Simulation summary

| crystal | symmetry | system | method | remark | result | observed |
|---|---|---|---|---|---|---|
| SrPdTl2 | Cmcm | (010) surface | r²SCAN | - | surface energy σ 0.54 J/m² | - |
| Sr₂As₂S₅ | No. 29 | - | HSE | - | theoretical direct band gap 1.93 eV; bandgap calculated with spin–orbit coupling (SOC) 1.92 eV | - |
| ScZr₂N₃ | No. 71 | (103) facet | RPBE | on (103), next to N and Zr | RPBE energy barrier for dissociative chemisorption of H₂(g) 0.77 eV; RPBE energy of the H₂ dissociation transition state relative to the gas-phase molecule and clean surface 0.77 eV; final-state energy E_FS for H₂ dissociation (adjacent fragments, RPBE) 0.55 eV | - |
| L10 CoPt | No. 123 | (101) facet | r²SCAN | - | surface energy σ 1.83 J/m² | - |
| NaZr3Te6 | P-3m1 | - | optB86b-vdW | - | density 6.08 g/cm3; energy above the lowest-energy combination of other phases -2 meV atom⁻¹; electronic density of states at the Fermi level N(E_F) 0.38 per eV per atom | - |
| GeAs₂Se₄ | No. 166 | - | r2SCAN+rVV10 | - | compression modulus 44 GPa | - |
| WC-type MoP | - | (101̄1) facet | r2SCAN+rVV10 | - | surface energy σ 2.41 J/m² | - |
| Sr₄MgFe₃O₁₂ | No. 229 | - | r²SCAN | - | formation energy -2.34 eV atom⁻¹ | - |
| sanmartinite (ZnWO₄) | - | - | r2SCAN+U (on a learned potential's structures, which DFT didn't relax again where its forces were small, with any size correction from that potential's own relaxations) | here with no correction for the supercell's size | migration energy for vacancy-mediated O diffusion along the most favorable pathway 0.94 eV | - |
| Zr₂BN | No. 166 | (011̄5) facet | r²SCAN | - | workfunction 3.15 eV | - |
| MoS₂ | No. 194 | - | DD-r2SCANH with spin-orbit coupling | - | minimum direct energy gap less the fundamental gap with the dielectric-dependent hybrid DD-r²SCANH 1.06 eV | - |
| Mo3Ir | Pm-3n | - | r²SCAN | - | shear modulus G 118 GPa; Young's modulus 313 GPa | - |
| AlB2-type MgB₂ | No. 191 | - | r²SCAN | - | elongation of the Wulff shape 1; Wulff shape flatness 1.15; Wulff area fraction of the main facet family 46 %; average surface energy γ_avg of the Wulff particle 1.97 J/m²; formation energy of a 5 nm nanoparticle -0.035 eV atom⁻¹; equilibrium morphology sphericity 0.96 | - |
| Mg₂Ru₃O₈ | No. 12 | - | r²SCAN | the magnetic order is undecided | maximum local magnetic moment 1.14 μ_B; saturation magnetization 0.33 T; abs(P(E_F)) 99 %; E(lowest non-FM order) − E(FM) 2 meV per magnetic atom | - |
| SbB₃O₆ | No. 5 | - | r2SCAN+rVV10 | - | formation energy -2.32 eV atom⁻¹ | - |
| ThNi2 | P6/mmm | (11-22) surface, no spin | GGA-PBEsol | - | workfunction 3.42 eV | - |
| TbFeAl | No. 38 | - | r²SCAN | - | formation energy -0.28 eV atom⁻¹ | - |
| ordered Mg₀.₄Cd₀.₆Se | No. 119 | - | DD-r2SCANH with spin-orbit coupling | - | theoretical energy gap 2.71 eV | - |
| NbSi | No. 63 | (111) facet | r²SCAN | - | ΔE_ads of undissociated NH₃ at the r²SCAN level -0.82 eV | - |
| Cu₃PTe₄ | No. 121 | - | r2SCAN+rVV10 | - | magnetic moment 0.00 Bohr magnetons per atom | - |
| Ag₂HgSnTe₂Se₂ | No. 5 | - | HSE | - | theoretical energy gap 0.52 eV | - |
| CaTeO₄ | No. 60 | - | r2SCAN+rVV10 | - | cell volume per atom 13.7 A^3/atom | CaTeO4 (Pna21): volume = 16.87 Å³/atom (293 K, diffraction) |
| Fe6PbSi | P4/mmm | - | r²SCAN | - | maximum local magnetic moment 2.79 μ_B; saturation magnetization 1.74 T; abs(P(E_F)) 31 %; E(lowest non-FM order) − E(FM) 120 meV per magnetic atom | - |
| Ca₄Fe₉O₁₇ | No. 1 | - | r2SCAN+U | - | formation energy -2.13 eV atom⁻¹ | - |
| LiAlSe₂ | No. 33 | - | r²SCAN | - | r2SCAN-calculated ε_inf 4.58 | - |
| LiCu2Si | Fm-3m | - | r²SCAN | - | compression modulus 117 GPa | - |
| Ca₃CuAg | No. 11 | (001) facet | r²SCAN | - | workfunction 2.77 eV | - |
| Rh2HfAl | I4/mmm | (213) surface | r²SCAN | - | workfunction 4.33 eV | - |
| SrLaPt | No. 62 | - | r2SCAN+rVV10 | - | shear modulus G 16 GPa; Young's modulus 43 GPa | - |
| WNiP | No. 189 | (112̄1) facet | r²SCAN | - | E_ads(N) from r2SCAN -1.68 eV; E_ads(O) from r2SCAN -1.45 eV; difference in adsorption energies (N minus O) at the r²SCAN level -0.23 eV | - |
| Mg₂Mn₃O₇ | No. 2 | neutral O vacancy (V_O), O-rich | r²SCAN | - | defect formation energy 3.09 eV | - |
| Ba₄Zr₃O₁₀ | No. 139 | - | r²SCAN | - | cell volume per atom 15.7 A^3/atom | - |